crystal, symmetry, system, theory, remark, result, observed
Nb2CP MAX phase, -, "boron at the carbon position, 1 in 8", SevenNet-l3i5 (machine-learned potential), -, substitution energy -0.10 eV, -
rhombohedral Ni2SeTe, R3m, "free-standing 2D crystal, 3 layers", PBE+D3(BJ), -, mean distance to the nearest neighbour 2.368 Å; height between the outermost atoms 15.97 Å; mean spacing of the layers 6.218 Å, -
tetragonal Al8NiCuMo2, P4/mmm, "tin at the aluminum position, 1 in 16", PBE, -, density of states within about 0.4 eV of the Fermi level 0.200 states/eV per atom, -
monoclinic InS, C2/m, under +1% of biaxial strain in the (001) plane, r²SCAN+rVV10, -, theoretical widest gap near the Fermi level 0.917 eV; theoretical gap between filled and empty levels 0.917 eV, "unstrained InS (Pnnm): band gap 1.9 eV (single crystal, 300 K, optical measurements)"
trigonal MoSi4C5, P3m1, "antimony at the silicon position (site 4 of 4), 1 in 16", revTPSS, doubtful: it includes the strain energy of another functional's geometry, substitution energy 2.97 eV, -
orthorhombic Nb3B4, Immm, "chromium at the niobium position (12-fold site), under -2% of biaxial strain in the (001) plane, 6.67% Cr", PBE, -, lattice constant a 3.085 Å; lattice constant b 3.241 Å; lattice constant c 14.18 Å; mean distance from the doped site to its 12 nearest neighbours 2.402 Å; change in volume per atom -0.578 %, -
monoclinic NbS2Cl2, C2/m, "neutral chlorine vacancy defect, 30-atom cell", PBE+D3(BJ), -, mean outward shift of the defect site's first shell of neighbours 0.125 Å; largest shift of a host atom 0.177 Å, -
alpha-GeSe, Pnma, "free-standing 2D crystal, 1 layer", HSE06@PBE, -, ionization energy 4.78 eV, "GeSe (orthorhombic (GeS-type, Pnma)): ionisation energy 5.47 eV (photoemission)"
Laves phase Bi2Cs, Fd-3m, -, rev-vdW-DF2, doubtful, density of states within about 0.4 eV of the Fermi level 0.354 states/eV per atom, -
trigonal Mg4STe3, P3m1, "antimony at the tellurium position (site 2 of 3), 1 in 12", HSE06, "doubtful: the cells may be in different spin or electronic states, so their differences needn't come from the stated change", theoretical widest gap near the Fermi level 1.386 eV; net spin moment of the cell 1 μB; largest spin moment on one atom 0.321 μB, -
trigonal Zn3STe2, P3m1, -, MACE-MPA-0 (machine-learned potential), -, formation energy -0.54 eV/atom, -
hexagonal BiAu2In(11-20) surface, P-6m2, 8.8 Å film, r²SCAN, doubtful: it includes the strain energy of another functional's geometry, surface energy 0.62 J/m2, -
tetragonal Zn2InCd3Pt2, I4mm, -, PBEsol, -, theoretical band gap 0.00 eV, -
monoclinic SnGe2Te3, Cm, -, r²SCAN, -, lattice constant a 7.853 Å; lattice constant b 4.282 Å; lattice constant c 10.59 Å, -
stishovite (SiO2), -, "(100) face, 6.3 Å film", PBEsol+D3(BJ), doubtful: it includes the strain energy of another functional's geometry, surface energy 1.73 J/m2, "SiO2 (phase not stated): mean surface energy 0.2577 J/m² (powder, filler surface in air, sum of dispersion and polar components, gravimetric wetting measurement)"
rhombohedral Si2GeSn(11-20) surface, R3m, "4.1 Å film, hydrogen-capped", r²SCAN, -, theoretical band gap 2.30 eV, -
Al, -, -, PBE, -, density of states within about 0.2 eV of the Fermi level 0.410 states/eV per atom, -
MoSnHfS6, -, "antimony at the tin position in a sheet, 1 in 4", PBEsol, -, net spin moment of the cell 1 μB, -
rutile GeO2(100) surface, -, 4.4 Å film, LDA, -, mean distance to the nearest neighbour 1.818 Å; distance between the film's outermost nuclei 4.070 Å; shortest distance between two atoms 1.815 Å, -
tetragonal Al2CuNi, P4/mmm, -, PET-OMat-S (machine-learned potential), -, formation energy -0.44 eV/atom, -
α-GeTe, R3m, "Bi substituting for Te, under +1% of biaxial strain in the (0001) plane, 1 in 16", PET-MAD-S 1.6 (machine-learned potential), -, substitution energy 0.89 eV, -
TlSe-type InTlTe2(101) surface, I4/mcm, 10.7 Å film, PBE, -, theoretical smallest direct gap 0.900 eV, -
rhombohedral InTe, R3m, -, PET-OMat-S+D3(BJ) (machine-learned potential), -, volume 35.2 Å³/atom, InTe (Fm-3m): volume 29.22 Å³/atom (diffraction)
trigonal Mg3P2, P-3m1, -, MACE-MPA-0 (machine-learned potential), -, volume 19.6 Å³/atom, Mg3P2 (Pn-3m): volume 20.75 Å³/atom (diffraction)